Pt_Co (site 5 of 5) in Fe2Co5Ni3 (space group #156) (20% Pt) was studied in PBEsol+DMFT, where its highest long-lived on-site d-electron moment in the paramagnetic (PM) phase equals 1.692 μ_B and its largest equal-time local magnetic moment of any d shell equals 2.345 μ_B.

Within r2SCAN, V_Al× in YAgAl2 (space group #12) (36-atom cell) is found to have a density of states within about 0.4 eV of the Fermi energy of 0.497 states/eV per atom.

Within PBEsol, Nb12Cu3Pb (space group #202) is found to have a V/N of 16.8 Å³ per atom.

Within r2SCAN, As_Sb (site 6 of 8) in In2Ga3Al3Sb8 (space group #1) (1 in 16) is found to have a substitution energy E_sub of -0.21 eV.

Ni2CuAg5Al2 (space group #6) was studied in PBEsol, where its net magnetic moment μ equals 0.06 μB/atom.

Se_I (3-fold site) in RbBeI3 (space group #12) (1 in 18) was studied in PBEsol, where its M_tot per cell equals 1 μ_B and its maximum site-projected spin moment equals 0.346 μ_B.

Experimentally, CsNaSe (P4/nmm) has a = 4.99, c = 8.087 Å (diffraction). Within r2SCAN, CsNaSe (space group #129) is found to have a cell parameter a of 4.989 Å and a lattice parameter c of 8.128 Å.

The (11-20) surface of TaWMo2C4 (space group P3m1) (7.3 Å film) was studied in vdW-DF-cx (remark: doubtful: it includes the strain energy of another functional's geometry), where its surface formation energy equals 3.84 J/m².

Within HSE06, the MgNbZn2 (110) surface (space group #123) (8.3 Å film) (remark: doubtful: it includes the strain energy of another functional's geometry) is found to have a surface formation energy of 1.37 J/m².

In experiments on PuRh3 (Pm-3m), the formation enthalpy is -198 kJ/mol (298 K, Knudsen effusion mass spectrometry). PuRh3 (space group #221) was studied in MACE-MPA-0 (machine-learned potential), where its formation enthalpy equals -0.47 eV/atom.

Within MACE-MPA-0 (machine-learned potential), Hf2ZrCo4Si4 (space group Immm) is found to have a formation enthalpy of -0.83 eV/atom.

SrMnIrP2 (space group #119) was studied in MACE-MPA-0 (machine-learned potential), where its lowest optical phonon frequency at Γ (imaginary shown as negative) equals 94.90 cm-1.

Sn_i× in SnGe13 (space group #1) (28-atom cell) was studied in N12 (remark: doubtful: a label or description may not fit the structure that was computed), where its density of states within about 0.4 eV of the Fermi energy equals 0.164 states/eV per atom.

Within PET-OMat-S (machine-learned potential), NbB4 (space group C2/m) is found to have a V/N of 9.2 Å³ per atom.

Within PBEsol, Ir3Cu2 (space group #166) is found to have a density of states within about 0.2 eV of the Fermi energy of 0.931 states/eV per atom.

Cd2Hg2STe3 (space group Cm) was studied in HSE06, where its calculated minimum direct energy gap equals 0.309 eV.

Al2NP (space group #26) was studied in HSE12, where its calculated largest energy gap near the Fermi level equals 1.625 eV and its calculated energy of the lowest unoccupied state relative to the highest occupied state equals 1.625 eV.

Within HSE06, the BaPd2SnSb (010) surface (space group #11) (4.7 Å film) is found to have a calculated band gap E_g of 0.00 eV.

Within PBEsol, a neutral Ga-on-Ti antisite (site 2 of 2) in Ti4GaSiC2 (space group P-6m2) (32-atom cell) is found to have a density of states within about 0.4 eV of the Fermi energy of 0.357 states/eV per atom.

Within HSE06, Mg substituting for Mn in Mn4Ir7Ge6 (space group Im-3m) (1 in 8) (remark: not the ground state; doubtful: it includes the strain energy of another functional's geometry) is found to have a substitution energy E_sub of -0.30 eV.

Within rev-vdW-DF2, a two-dimensional (2D) nanosheet of ordered HfS0.2Se1.8 (space group #8) (1 layer) (remark: doubtful) is found to have an effective mass of electrons of 0.34 m_0.

Cr substituting for Mo (site 1 of 3) in Ta2Mo3C2N3 (space group P3m1) (1 in 12) was studied in r2SCAN, where its cell parameter a equals 2.914 Å, its lattice parameter c equals 14.17 Å, its average nearest-neighbor distance at the 6-coordinate dopant site equals 2.145 Å and its lattice volume change on a per-atom basis equals -0.876 %.

Within LDA, the PuTe2 (101) surface (space group #129) (7.8 Å film) is found to have a net magnetic moment μ of 1.67 μB/atom.

ordered Hf0.5Zr0.5W2 (space group #216) was studied in PBEsol, where its density of states within about 0.4 eV of the Fermi energy equals 0.467 states/eV per atom, its polycrystalline shear modulus in the Voigt-Reuss-Hill approximation equals 93.60 GPa, its Young's modulus E in the Hill approximation equals 247.3 GPa, its C11 equals 339.1 GPa, its C12 equals 176.3 GPa and its C44 equals 102.8 GPa.

Within PBEsol, the Ru2CoCuAl4 (110) surface (space group #99) (8.4 Å film) is found to have a surface formation energy of 2.12 J/m².

the MgZr3Pt2PdAl2 (110) surface (space group #38) (6.9 Å film) was studied in r2SCAN+SOC, where its electron work function equals 3.62 eV.

La5YIn6 (space group #71) was studied in r2SCAN, where its density of states within about 0.4 eV of the Fermi energy equals 0.614 states/eV per atom.

Within r2SCAN+SOC, the AgCuIn2Bi2 (110) surface (space group #22) (9.7 Å film) is found to have a calculated band gap E_g of 0.00 eV.

V_Cl× in Cs2BrClF2 (space group #107) (30-atom cell, from the pure elements) was studied in SevenNet-0 (machine-learned potential), where its defect formation energy equals 0.93 eV.

Within MVS, the Pd4AuIn (010) surface (space group #12) (5.9 Å film) is found to have an electron work function of 4.65 eV.

ordered Cd0.5Zn0.5S (space group #26) was studied in PET-OMat-S (machine-learned potential), where its V/N equals 23.0 Å³ per atom.

Within WC, the Zr2TiN2 (010) surface (space group #12) (9.2 Å film) (remark: doubtful: it includes the strain energy of another functional's geometry) is found to have a surface formation energy of 1.90 J/m².